PET-OMat-S (machine-learned potential) gives Ti2AlO4 [Fd-3m, no. 227] (at 3 gigapascals) a volume per atom of 10.3 Å^3/atom. MACE-MPA-0 (machine-learned potential) predicts that PtCoNiSi6 [Imm2, no. 44] has a lowest ω_opt(Γ) (< 0 if imaginary) of 77.26 cm⁻¹. r²SCAN predicts that InScN2 [P3m1, no. 156] (P3m1 atomic arrangement with 12% mixed pairs) has a relative energy taking the P3m1 atomic ordering with 25% unlike-species pairs as zero of -12.53 meV atom⁻¹. GGA-PBEsol gives FeCo2NiAl8 [P4/mmm, no. 123] (at 4 gigapascals) a near-Fermi-level density of states (DOS, window half-width ≈ 0.4 eV) of 0.581 states/eV per atom. HSE predicts that CTiO4 [Cmmm, no. 65] has a calculated lowest direct band-gap energy E_dir of 1.038 eV. MACE-MPA-0+D3(BJ) (machine-learned potential) predicts that LaY2ScO6 [Cm, no. 8] has a volume per atom of 13.9 Å^3/atom. GGA-PBE gives Zn4InGaO7 [P63/mmc, no. 194] (ε_biax = +1.2% in the (0001) plane) a conduction-band effective mass of 0.16 m₀. GGA-PBE predicts that Ru3Rh [P-6m2] (-1% biaxial strain in the (0001) plane) has a near-Fermi-level density of states (DOS, window half-width ≈ 0.2 eV) of 0.890 states/eV per atom, an average v_F of 5.270 10⁵ m/s, an E(ε) − E(0) of 5.043 meV atom⁻¹ and an average in-plane normal stress (+ tensile, − compressive) of -6.350 GPa. GGA-PBE gives InGa2AlO6 [R3, no. 146] a conduction-band effective mass of 0.25 m₀. GGA-PBE gives alpha-quartz SiO2 [P3121, no. 152] a ΔE relative to P41212 of 7.68 meV atom⁻¹. r²SCAN predicts that lonsdaleite-type Sn has a volume per atom of 35.4 Å^3/atom. Experiment gives Sn (I41/amd) a volume of 27.06 Å³/atom (298 K, diffraction). r²SCAN gives Sn9Si3O16 [C222, no. 21] (ε_biax = +3% in the (001) plane) (remark: doubtful) a conduction-band effective mass of 0.57 m₀. rigid-ion Morse (force field) gives SnSiO4 [I41md, no. 109] (ε_biax = +1.2% in the (001) plane) a volume per atom of 10.4 Å^3/atom. GGA-PBE predicts that CoFe [P-6m2, no. 187] has a near-Fermi-level density of states (DOS, window half-width ≈ 0.2 eV) of 1.498 states/eV per atom, an average v_F of 2.254 10⁵ m/s, a spin polarisation of the electronic states near the Fermi level of -68.97 % and a largest on-site spin moment of 2.450 μB. Experimentally, CoFe (Pm-3m) has an ordered moment of 2.9 μB (for Fe, ordered alloy, neutron diffraction and magnetometer). GGA-PBEsol gives half-Heusler HfNiSi a calculated lowest direct band-gap energy E_dir of 1.077 eV. GGA-PBEsol predicts that VTa2NbO8 [Cmmm, no. 65] has a unit-cell parameter a of 6.732 Å, a unit-cell edge length b of 6.800 Å, a c-axis length of 5.955 Å, a density of 7.721 g/cm3, a mean NN distance of 2.006 Å and a shortest Ta–neighbor distance in the first coordination shell of 1.998 Å. PBE+D3(BJ) predicts that AlGaPAs [Pmc21, no. 26] has a calculated band gap E_g of 1.13 eV. SevenNet-l3i5 (machine-learned potential) gives Heusler MoCo2Si [Fm-3m, no. 225] a lowest ω_opt(Γ) (< 0 if imaginary) of -108.7 cm⁻¹. MACE-MPA-0 (machine-learned potential) predicts that VHfCN [P4/mmm] (remark: without LO-TO splitting) has a highest phonon wavenumber at q = 0 (without LO–TO splitting) of 584 cm⁻¹. MACE-MPA-0 (machine-learned potential) gives Al3PNSb [Imm2, no. 44] (remark: doubtful: it relaxed to a cell whose proportions differ from the given one's by over 8%) a formation energy per atom of -0.47 eV atom⁻¹. GGA-PBE predicts that TaNb2P3 [P-3m1, no. 164] has a formation energy per atom of -0.57 eV atom⁻¹. WC gives hexagonal Co2Ge [P63/mmc, no. 194] (at 4 gigapascals) a near-Fermi-level density of states (DOS, window half-width ≈ 0.2 eV) of 1.073 states/eV per atom. r²SCAN+D3(BJ) predicts that LiBaBi [P-62m, no. 189] has a harmonic mean of the directional hole effective masses of 0.205 m₀. SCAN gives PdS2 [P-3m1, no. 164] (remark: doubtful: it includes the strain energy of another functional's geometry) a ΔE relative to Pbca of 103.7 meV atom⁻¹.